Computed values

- I4 Li2 Sn1 (P1), P1 order with 38% unlike pairs: PBEsol computed energy band gap 1.6 eV
- Sn2LaTaO6 (R-3): PBEsol average electron effective mass 0.47 m0
- Al1 Co2 Fe1 (Fm3̄m), +2.4% biaxial strain in the (110) plane, other dimensions held: HSE06 computed energy band gap 0.0 eV
- chalcopyrite AgAlSe₂ (I4̄2d), +0.8% uniaxial strain along [110]: PET-OMat-S (machine-learned potential) atomic volume 25 Å^3/atom; vs observed: unstrained AgAlSe2 (I-42d): volume = 23.83 Å³/atom (diffraction)
- Si8H19AlCl2N2 (P21): mBJ (remark: doubtful) directionally averaged hole effective mass (harmonic mean) 5.359 m0
- LuZr4In (Cmmm): PBEsol atomic volume 23 Å^3/atom
- Tl2BaCd2Se4 (C2/m): r2SCAN formation energy per atom -1.0 eV atom⁻¹
- Sb4 Ti1 Zr3 (P3m1): PBEsol second-order elastic constant C33 149.3 GPa, second-order elastic constant C44 99.23 GPa, isotropic Poisson ratio (VRH) 0.295, polycrystalline longitudinal elastic wave velocity vl 4.795 km s⁻¹, polycrystalline shear wave velocity 2.587 km s⁻¹, elastic-constant Debye temperature TD 300.9 K
- Se5 Te1 Tl4 (I4/m), at 1 GPa: r2SCAN a-axis length 9.639 Å, unit-cell parameter c 5.908 Å, ρ 8.107 g/cm^3, nearest-neighbor distance averaged over all atoms 2.903 Å, minimum first-shell coordination distance d_min of Tl 2.964 Å, longest center-to-vertex distance in the Tl coordination polyhedron 3.164 Å
- Zr4InBi (Cmmm): WC DOS within ~0.2 eV of EF 0.814 states/eV per atom
- Mo4CoRh (F-43m): PBEsol second-order elastic constant C44 95.11 GPa, largest single-site spin moment (m_max) 1.319 μB, isotropic Poisson ratio (VRH) 0.334, polycrystalline longitudinal elastic wave velocity vl 5.832 km s⁻¹, polycrystalline shear wave velocity 2.912 km s⁻¹, elastic-constant Debye temperature TD 393.6 K
- Ag1 Ge2 P3 (Imm2): PBEsol lowest zone-centre optic mode frequency (negative when imaginary) 42.30 cm⁻¹
- Mo1 Re1 Se8 V1 W1 (Pmm2): HSE06+D3(BJ) computed energy band gap 0.0 eV
- Ba1 Cu2 Fe1 S4 (I4̄2m): SevenNet-0 (machine-learned potential) incompressibility 53 GPa
- Ag1 Ga1 O8 Se2 (C2/m): PBEsol formation energy per atom -0.8 eV atom⁻¹
- Rb2LaReN4 (I-4), at 1 GPa: SevenNet-l3i5 (machine-learned potential) (remark: doubtful: it relaxed to a cell whose proportions differ from the given one's by over 8%) atomic volume 21 Å^3/atom